DFT results

- strontium digermanide (SrGe₂) (P3̄m1): B3LYP energy of formation -0.53 eV per atom
- antigorite (Mg₄₈Si₃₄O₈₅(OH)₆₂): B3LYP energy of formation -2.47 eV per atom [experiment: formation enthalpy = -71425 kJ/mol (antigorite, 298.15 K)]
- zinc manganite (ZnMn₂O₄) (I4₁/amd): PBE+D3 energy of formation -1.64 eV per atom [experiment: formation enthalpy = -1337 kJ/mol (hetaerolite, 298.15 K)]
- B33 ZrPd: r2SCAN energy of formation -0.67 eV per atom [experiment: ZrPd (Cm): formation enthalpy = -122.6 kJ/mol (high-temperature mixing calorimetry at 1400 K)]
- TiFe (Pm-3m): PBEsol energy of formation -0.45 eV per atom [experiment: formation enthalpy = -45 kJ/mol (298 K, solution calorimetry in liquid Al)]
- Cu2Sb (P4/nmm): rVV10 energy of formation 0.07 eV per atom [experiment: formation enthalpy = -2.74 kcal/mol (298 K)]
- tetragonal tungsten disilicide (I4/mmm): r2SCAN+D4 energy of formation -0.35 eV per atom [experiment: formation enthalpy = -92 kJ/mol (MoSi2-type, C11b, 298 K)]
- MgCu2 (Fd-3m): MS2 energy of formation -0.13 eV per atom [experiment: formation enthalpy = -38.09 kJ/mol, or -0.1316 eV/atom (calorimetry)]